First-principles data

Crystal; Space group; System; Theory; Remark; Result; measured
ordered Y2In0.5Ga1.5Se; Pm; -; PET-OMAD-S (machine-learned potential); -; formation energy -1.15 eV per atom; -
Zr4C3O; Cmmm; -; HSE; -; density of states within about 0.2 eV of the Fermi level 0.198 states/eV per atom; -
Lu2AlSi2; Immm; -; PET-OMat-S (machine-learned potential); -; volume 19.3 Å³ per atom; volume = 19.07 Å³/atom (diffraction)
ScCd2; P6/mmm; in the YCd2 lattice; HSE; -; computed band gap 0.00 eV; -
Au2ZnSiS2Se2; C2; -; HSE; -; formation energy -0.37 eV per atom; -
ScAgCd2; Fm-3m; +0.8% (111) biaxial strain; GGA-PBEsol; -; lowest optical phonon at the zone centre (negative if imaginary) 104.3 cm⁻¹; -
ordered Zr0.75Hf0.25Si; Pm; -; GGA-PBEsol; -; phonon-limited resistivity at 300 K 19.2 μΩ cm; -
ordered KSnSe2.5S0.5; P1; -; DFT-LDA; -; electron effective mass 0.46 electron masses; -
AcLaTl2Se2S2; P2/m; sheared by +1.5% between the [010] and [100] axes; HSE12; -; computed smallest direct gap 2.931 eV; -
ICl3; P-1; at 2 GPa; HSE06+D3; -; "lattice constant a 5.286 Å; lattice constant b 5.582 Å; lattice constant c 8.126 Å; density 3.502 g/cm³; mean distance to the nearest neighbour 2.419 Å; shortest distance from I to its first shell of neighbours 2.329 Å"; "ICl3 (P-1): a = 5.48 Å (X-ray diffraction, on the paper's own axes); ICl3 (P-1) at ambient pressure: density = 3.11 g/cm³ (298 K)"
VN; I4_1md; -; r²SCAN; doubtful: the gap is so narrow that the bands may be crossed or inverted; computed smallest direct gap 0.195 eV; -
K2PbSnSb2; P3m1; -; DFT-LDA; -; formation energy -0.35 eV per atom; -
Mg2ScCu; P4mm; -; SCAN+rVV10; -; density of states within about 0.2 eV of the Fermi level 0.512 states/eV per atom; -
wurtzite ZnTe; P6_3mc; -2.4% (10-10) biaxial strain; HSE; -; computed band gap 2.22 eV; ZnTe (P63mc): band gap = 2.3 eV (nanostructure, micro-photoluminescence of single nanowires at room temperature)
TiReSi; P-62m; -; r²SCAN; -; "density 10.17 g/cm³; mean distance to the nearest neighbour 2.504 Å; lattice constant a 6.775 Å; lattice constant c 3.230 Å; mean distance from the Ti site to its 11 nearest neighbours 2.759 Å"; a = 6.787, c = 3.223 Å
TaNi; P4/nmm; -; SCAN; -; computed band gap 0.00 eV; -
K2Li4LaAcAs4; C2/m; -; DD-RSH-CAM; -; computed band gap 1.73 eV; -
Rb2PtSe2; Immm; in the Rb2PtS2 lattice; GGA-PBEsol; without LO-TO splitting; highest zone-center phonon 245 cm⁻¹; -
YZn2Ge; P4/mmm; -; DFT-LDA; -; formation energy -0.46 eV per atom; -
Ta2V3Cr; R-3m; on the lattice of Zr2V3Cr; r²SCAN; -; density of states within about 0.2 eV of the Fermi level 0.718 states/eV per atom; -
NaAgZnSnS4; I-4; -; DFT-LDA; -; "shear modulus (Hill average) 13.99 GPa; Young's modulus (Hill average) 38.76 GPa; highest zone-centre vibration of the computed cell 346.3 cm⁻¹; Poisson's ratio (Hill average) 0.385"; -
fcc Ir; Fm-3m; +0.8% biaxial strain in the (111) plane; HSEsol; -; computed band gap 0.00 eV; unstrained Ir (Fm-3m): band gap = 0 eV (a metal, no gap)
ZnWO4; P2/c; uniaxial [010] strain of -2%; HSE; -; lowest optical phonon at the zone centre (negative if imaginary) 87.77 cm⁻¹; -
ZrV2B2; I4/mmm; -; r²SCAN; -; "resistivity from phonons at 300 K (in the basal plane) 11.26 μΩ cm; resistivity from phonons at 300 K (along c) 13.00 μΩ cm; electron-phonon coupling constant λ 0.288; electrons' mean free path at 300 K 9.938 nm"; -
MgAl4; I4/m; -; MACE-MPA-0 (machine-learned potential); -; bulk modulus 72 GPa; -
BaMg3La2; P4/mmm; -; HSE; -; density of states within about 0.2 eV of the Fermi level 0.826 states/eV per atom; -
GaB4As3PSb; P1; -; GGA-PBEsol; -; "mean electronic relative permittivity 11.49; long-wavelength refractive index (mean over directions) 3.390"; -
CaLaCoGa; F-43m; -; PBEsol+SOC; not the ground state; magnetic moment 0.25 μB per atom; -
AlB2N2P; I-4m2; uniaxial [110] strain of -3%; GGA-PBEsol; -; "energy relative to the unstrained cell 7.676 meV/atom; uniaxial stress, positive in tension -8.583 GPa"; -
W2IrNi; Pmm2; -; HSE; without LO-TO splitting; highest zone-center phonon 229 cm⁻¹; -
ordered AgGaS0.5Se1.5; C2; -; r²SCAN; without LO-TO splitting; highest zone-center phonon 338 cm⁻¹; -
Ti3PdAg2; P4/mmm; -; r2SCAN+D3(BJ)-ATM; -; magnetic moment 0.50 μB per atom; -